Simulation summary

zirconium molybdenum carbide (ZrMoC2) [R-3m] by DFT-r2SCAN => V/N 11.6 Å^3/atom
La2ThO4Te [P4/mmm] by DFT-r2SCAN => V/N 19.3 Å^3/atom
dysprosium chromium oxide (Dy3CrO6) [R-3] by DFT-r2SCAN => V/N 13.4 Å^3/atom
chalcopyrite ZnGeSb2 by HSEsol => V/N 27.7 Å^3/atom
SrTi7Al24 [P4/mmm] by DFT-r2SCAN => V/N 16.4 Å^3/atom
Pd-Zn-Bi compound Pd6ZnBi [P4/mmm] by DFT-r2SCAN => V/N 15.9 Å^3/atom
lead scandium telluride (PbSc3Te2) [Immm] by r2SCAN+rVV10 => V/N 25.6 Å^3/atom
hafnium tantalum carbide (Hf2TaC3) [C2/m] by DFT-r2SCAN => V/N 12.0 Å^3/atom
Ni-Cu-Al compound NiCuAl [P3m1] by DFT-r2SCAN => V/N 11.7 Å^3/atom
lithium cadmium chloride (Li6CdCl8) [Fm-3m] by r2SCAN+rVV10 => V/N 18.2 Å^3/atom
CSe15O32 [Cm] by HSE06+D3 => V/N 14.2 Å^3/atom
Fe-Ni compound Fe3Ni2 [I4/mmm] by DFT-r2SCAN => V/N 11.3 Å^3/atom
TlAg7Cd4Ge4S16 [P1] by r2SCANh => V/N 23.4 Å^3/atom
TlAsSe3 [P21] by HSE06+D3 => V/N 28.0 Å^3/atom
Mg7ZnGe8As12P4 [P1] by r2SCANh => V/N 23.6 Å^3/atom
Gd-Ni compound Gd2Ni7 [R-3m] by DFT-r2SCAN => V/N 13.9 Å^3/atom [experiment: volume 14.26 Å³/atom (diffraction)]
Mg2Si5N8 [Cc] by DFT-r2SCAN => V/N 11.2 Å^3/atom
Cd(HF2)2 [Fddd] by r2SCAN+rVV10 => V/N 10.0 Å^3/atom
hafnium carbide (Hf4C3) [C2/m] by DFT-r2SCAN => V/N 14.3 Å^3/atom
cobalt nickel germanide (CoNi12Ge3) [P4/mmm] by DFT (LDA) => V/N 10.5 Å^3/atom
Sr24ZrGe7O40 [Imm2] by r2SCANh => V/N 14.9 Å^3/atom
CaPd2PH [Cmcm] by r2SCAN+rVV10 => V/N 14.6 Å^3/atom
Al2SeO6 [Pnnm] by r2SCAN+rVV10 => V/N 9.3 Å^3/atom
copper aluminum sulfide (Cu3AlS4) [I-42m] by DFT-r2SCAN => V/N 17.9 Å^3/atom
Mn-Pt compound Mn3Pt7 [Cmmm] by DFT-r2SCAN => V/N 14.9 Å^3/atom
Ag4SnSe5 [P1] by r2SCANh => V/N 27.3 Å^3/atom
rubidium praseodymium chloride (Rb2PrCl5) [Pnma] by r2SCAN+rVV10 => V/N 29.3 Å^3/atom
Ni3Pd4 [C2/m] by DFT-r2SCAN => V/N 13.3 Å^3/atom
barium strontium lead oxide (Ba24Sr7PbO32) [R3m] by DFT-r2SCAN => V/N 20.5 Å^3/atom
ZrSeS [P3m1] by r2SCAN+D4 => V/N 24.6 Å^3/atom
Hf2Zr2Al3 [P6/mmm] by DFT-r2SCAN => V/N 19.4 Å^3/atom
lithium vanadium nitride (LiV2N3) [Cmcm] by DFT-r2SCAN => V/N 10.1 Å^3/atom